{"compound": "K2CuSb", "space_group": "Cmcm, no. 63", "system": "+1% biaxial strain in the (001) plane", "method": "PET-OMAD-S (machine-learned potential)", "volume per atom [Å³/atom]": 32}
{"compound": "Ta2Nb2CN3", "space_group": "Cm, no. 8", "system": "+3% uniaxial strain along [100]", "method": "GGA-PBE", "DOS near E_F (about ±0.2 eV) [states/eV per atom]": 0.354, "strain energy [meV per atom]": 8.668, "uniaxial normal stress (compression negative) [GPa]": 8.232}
{"compound": "PbO", "system": "sheet", "method": "PBE0", "calculated band gap [eV]": 4.1}
{"compound": "HfNbNi2", "space_group": "P4/mmm", "method": "GGA-PBEsol", "remark": "doubtful", "average nearest-neighbor distance [angstrom]": 2.650, "cell length c [angstrom]": 6.239, "average Nb-site bond length (8 nearest neighbors) [angstrom]": 2.620}
{"compound": "ZnBi", "space_group": "Pbca", "system": "-0.8% biaxial strain in the (001) plane", "method": "GGA-PBEsol", "volume per atom [Å³/atom]": 26, "expt.": "unstrained ZnBi (P63mc): volume 33.44 Å³/atom (diffraction)"}
{"compound": "ZrRu6Ge3Si3", "space_group": "P-6m2", "system": "on the lattice of ZrCo6Ge3Si3", "method": "GGA-PBE", "DOS near E_F (about ±0.4 eV) [states/eV per atom]": 0.780}
{"compound": "Mg5SnO6", "space_group": "C2/m", "method": "GGA-PBE", "effective mass of electrons [m₀]": 0.87}
{"compound": "IrPtGeSi", "space_group": "Pm, no. 6", "system": "-1% biaxial strain in the (010) plane", "method": "PET-OMat-S (machine-learned potential)", "volume per atom [Å³/atom]": 16}
{"compound": "Br2Cl3F3", "space_group": "Cm, no. 8", "method": "LDA", "remark": "doubtful: it relaxed to a cell whose proportions differ from the given one's by over 8%", "volume per atom [Å³/atom]": 20}
{"compound": "SnSe2", "space_group": "Pa-3", "method": "GGA-PBE", "remark": "doubtful: the cell is unstable against strain in DFT", "longitudinal sound velocity v_l (polycrystalline) [km s⁻¹]": 2.832, "S-wave velocity of the polycrystalline material [km s⁻¹]": 0.878, "Debye temperature from elastic constants [K]": 95.16, "expt.": "SnSe2 (1T, CdI2-type, P-3m1): Debye temperature 180 K (powder, calorimetric, low-temperature heat capacity)"}
{"compound": "HfZrCrN3", "space_group": "P3m1, no. 156", "system": "+0.75% uniaxial strain along [1-100]", "method": "GGA-PBEsol", "volume per atom [Å³/atom]": 11}
{"compound": "anatase-type SnO2", "space_group": "I41/amd, no. 141", "system": "+1.2% biaxial strain in the (001) plane", "method": "GGA-PBEsol", "ε(0)": 10, "expt.": "unstrained SnO2 (P42/mnm): static permittivity 9 (ceramic)"}
{"compound": "HfGeO4", "space_group": "P-4m2, no. 115", "system": "at 20 GPa", "method": "GGA-PBE", "remark": "doubtful", "calculated lowest direct band-gap energy E_dir [eV]": 1.516}
{"compound": "SiO2", "space_group": "P6222", "method": "optB88-vdW", "effective mass of electrons [m₀]": 0.53, "expt.": "SiO2 (amorphous): electron mass 0.5 m_e (film, tunnelling effective mass, thermally grown thin oxide, Fowler-Nordheim tunnelling)"}
{"compound": "Al4AsPSb2", "space_group": "Pm, no. 6", "method": "PBE+D3", "remark": "without LO-TO splitting", "highest phonon wavenumber at q = 0 (without LO–TO splitting) [cm⁻¹]": 404}
{"compound": "In3GaSe3S", "system": "2D form, +1.2% biaxial strain in its plane", "method": "r²SCAN", "remark": "doubtful", "harmonic average of the effective mass of holes over crystal directions [m₀]": 4.978}
{"compound": "AlBN2", "space_group": "C2/m, no. 12", "method": "HSE", "calculated lowest direct band-gap energy E_dir [eV]": 4.278}
{"compound": "InGaNSb", "space_group": "Pmm2, no. 25", "method": "MACE-MPA-0 (machine-learned potential)", "remark": "doubtful: it relaxed to a cell whose proportions differ from the given one's by over 8%", "ΔH_f [eV/atom]": 0.0}
{"compound": "Hf3SnO8", "space_group": "Immm", "method": "GGA-PBEsol", "remark": "without LO-TO splitting", "highest phonon wavenumber at q = 0 (without LO–TO splitting) [cm⁻¹]": 775}
{"compound": "Ag5Cl3I2", "space_group": "Immm, no. 71", "system": "+2% biaxial strain in the (001) plane", "method": "GGA-PBE", "calculated lowest direct band-gap energy E_dir [eV]": 0.969}
{"compound": "VRuSi", "space_group": "F-43m, no. 216", "method": "GGA-PBE", "DOS near E_F (about ±0.2 eV) [states/eV per atom]": 1.536, "average band velocity magnitude at E_F [10⁵ m/s]": 2.234}
{"compound": "AlIn2GaO6", "space_group": "R3, no. 146", "method": "GGA-PBE", "remark": "doubtful", "harmonic average of the effective mass of holes over crystal directions [m₀]": 2.015}
{"compound": "LaYAl2O6", "space_group": "I-42m", "system": "-1.5% uniaxial strain along [001]", "method": "GGA-PBEsol", "cell parameter a [angstrom]": 5.288, "cell length c [angstrom]": 7.432, "density [g/cm3]": 6.038, "average nearest-neighbor distance [angstrom]": 1.984, "minimum first-shell coordination distance d_min of Al [angstrom]": 1.858, "d_max from Al to its first coordination shell [angstrom]": 1.908}
{"compound": "TaAl5", "space_group": "P-3m1", "method": "GGA-PBEsol", "volume per atom [Å³/atom]": 17}
{"compound": "Cu6PtGa", "space_group": "P4/mmm, no. 123", "system": "-2% biaxial strain in the (110) plane", "method": "GGA-PBE", "cell parameter a [angstrom]": 3.766, "cell length c [angstrom]": 7.173, "density [g/cm3]": 10.55, "average nearest-neighbor distance [angstrom]": 2.587, "minimum first-shell coordination distance d_min of Pt [angstrom]": 2.606, "d_max from Pt to its first coordination shell [angstrom]": 2.719}
{"compound": "Sn3PbGe4Si4", "space_group": "Cm, no. 8", "system": "+1% uniaxial strain along [010]", "method": "GFN1-xTB (tight binding)", "strain energy [meV per atom]": 0.627, "uniaxial normal stress (compression negative) [GPa]": 0.670}
{"compound": "CaSn3Se2S2", "space_group": "P4/mmm, no. 123", "system": "+2% biaxial strain in the (001) plane", "method": "GGA-PBEsol", "cell parameter a [angstrom]": 5.950, "cell length c [angstrom]": 5.810, "density [g/cm3]": 4.991, "average nearest-neighbor distance [angstrom]": 2.905, "minimum first-shell coordination distance d_min of Ca [angstrom]": 2.905, "d_max from Ca to its first coordination shell [angstrom]": 2.975}
{"compound": "Y2AlAs3", "space_group": "P-6m2", "method": "r²SCAN", "remark": "doubtful: it includes the strain energy of another functional's geometry", "ΔH_f [eV/atom]": -1.1}
{"compound": "CuAlS2", "space_group": "I-42d, no. 122", "system": "on the lattice of CuAlSe2", "method": "GGA-PBE", "average nearest-neighbor distance [angstrom]": 2.409, "average S-site bond length (4 nearest neighbors) [angstrom]": 2.438}
{"compound": "Fe3CoB4", "space_group": "Pm", "method": "r²SCAN", "DOS near E_F (about ±0.2 eV) [states/eV per atom]": 0.578, "degree of spin polarisation around E_F [%]": -28.54, "maximum site-projected spin moment [μ_B]": 2.081}
{"compound": "GaS", "system": "2D form", "method": "GGA-PBE", "lowest optical-branch frequency at the BZ center (negative for an imaginary mode) [cm⁻¹]": 68.40}
{"compound": "Pb2TiHfO6", "space_group": "Pmm2, no. 25", "system": "-2% biaxial strain in the (001) plane", "method": "LDA", "volume per atom [Å³/atom]": 13}